DFT results

zinc-blende GaAs (F-43m), -2% biaxial strain in the (001) plane / GGA-PBEsol / shear modulus (VRH average): 43.47 GPa / Hill-averaged Young's modulus: 109.7 GPa / energy relative to the unstrained structure: 7.328 meV atom⁻¹ / ν (Hill average): 0.262 / isotropic aggregate VP: 4.993 km s⁻¹ [expt.: unstrained GaAs (F-43m): shear modulus = 46.6 GPa, Young's modulus = 117 GPa, Poisson's ratio = 0.25, longitudinal speed of sound = 5150 m/s]
ScGaAl2N4 (R3m) / GGA-PBEsol / harmonic average of the effective mass of holes over crystal directions: 0.699 m0
ordered Ga0.25Al0.75As (I-42m, no. 121) / PET-OMat-S (machine-learned potential) / mean atomic volume: 24 Å3/atom
Zn2SSe (P3m1) / HSE06@PBE / computed minimum vertical band gap: 2.644 eV
CrB-type BaPb (Cmcm) / r2SCAN meta-GGA / electronic density of states near the Fermi level (within about 0.2 eV): 0.335 states/eV per atom
rock-salt LiBr (Fm-3m) / GGA-PBEsol / ν (Hill average): 0.230 / isotropic aggregate VP: 3.864 km s⁻¹ / speed of sound (shear waves, polycrystal): 2.288 km s⁻¹ / θD from elastic constants: 279.0 K [expt.: Poisson's ratio = 0.259 (rock salt, 300 K, Hill average of single-crystal elastic constants, ultrasonic pulse), longitudinal speed of sound = 3.62 km/s (at 298 K), transverse speed of sound = 2.059 km/s (rock salt, 300 K, Hill average of single-crystal elastic constants, ultrasonic pulse), Debye temperature = 249 K (NaCl structure, 298 K, from elastic constants, from room-temperature elastic constants)]
SrAl2 (Fd-3m, no. 227), constrained to the SrRh2 lattice / r2SCAN meta-GGA / total EPC strength λ: 0.311 / average distance an electron travels between collisions at room temperature: 11.61 nm
AuPd2In (P3m1) / PET-OMat-S (machine-learned potential) (remark: without LO-TO splitting) / top zone-centre optical mode: 195 1/cm
C (R-3m, no. 166), biaxially strained by +2.4% in the (0001) plane / DFT-LDA / energy relative to the unstrained structure: 36.74 meV atom⁻¹ / average in-plane normal stress (+ tensile, − compressive): 27.11 GPa
face-centered cubic Rh / GGA-PBEsol / mean atomic volume: 13 Å3/atom [expt.: volume = 13.75 Å³/atom (diffraction)]
TiSiC2 (P3m1, no. 156), uniaxial strain ∥ [11-20]: +2.25%, transverse dimensions constant / MS2 (remark: doubtful: the k-points may have missed a band edge, or a crossing of bands) / computed minimum vertical band gap: 1.284 eV
wurtzite ZnS (P63mc, no. 186), at 16 GPa / mBJ / computed minimum vertical band gap: 4.458 eV [expt.: ZnS (2H, P63mc) at ambient pressure: band gap = 3.91 eV (2 K, gap at Gamma)]
rock-salt PbSe (Fm-3m) / GGA-PBEsol / a-axis length: 6.104 angstrom / calculated density: 8.359 g/cm^3 / average nearest-neighbor distance ⟨dNN⟩: 3.052 angstrom / shortest Se–X distance (X in the first shell): 3.052 angstrom / longest Se bond length in the first coordination shell: 3.052 angstrom [expt.: a = 6.117 Å (NaCl type, 300 K), density = 8.15 g/cm³ (300 K)]
zincblende Sn0.5Ge0.5 / GGA-PBE / electronic density of states near the Fermi level (within about 0.4 eV): 0.077 states/eV per atom / ΔH_mix from the Fd-3m end members Ge and Sn: 28.94 meV atom⁻¹
bct Sn (I4/mmm, no. 139) / r2SCAN meta-GGA / mean atomic volume: 27 Å3/atom [expt.: volume = 29.51 Å³/atom (diffraction)]
VTaC2 (P-6m2, no. 187) / MACE-MPA-0 (machine-learned potential) / elastic stiffness coefficient c44: 115.3 GPa / ν (Hill average): 0.368
alpha-GeTe (R3m) / PW91 / harmonic average of the effective mass of holes over crystal directions: 0.213 m0 [expt.: hole mass = 0.3 m_e (2e+20 carriers per cm³, density-of-states)]
CdGeN2 (R-3m) / PBE+rVV10L+U / conduction-band effective mass: 0.11 m0
CrB-type ScSi (Cmcm, no. 63) / r2SCAN meta-GGA / mean atomic volume: 18 Å3/atom
zincblende ZnSe, biaxially strained by +2% in the (001) plane / GGA-PBEsol / computed band gap: 1.1 eV [expt.: unstrained ZnSe (F-43m): band gap = 2.6 eV (0 K)]
ordered KO3Br0.5Cl0.5 (R3m, no. 160) / r2SCAN+rVV10 / computed band gap: 4.8 eV
half-Heusler ScNiSb, biaxially strained by -0.5% in the (111) plane / GGA-PBEsol (remark: doubtful: the gap is so narrow that the bands may be inverted) / harmonic average of the effective mass of holes over crystal directions: 0.360 m0
B3 AlAs, uniaxial strain ∥ [001]: +1.6%, transverse dimensions constant / PBE+D3 / frequency of the lowest Γ-point optical mode (negative values denote imaginary frequencies): 344.4 1/cm
K3BrO (Pm-3m, no. 221) / PET-MAD-S 1.6 (machine-learned potential) / mean atomic volume: 28 Å3/atom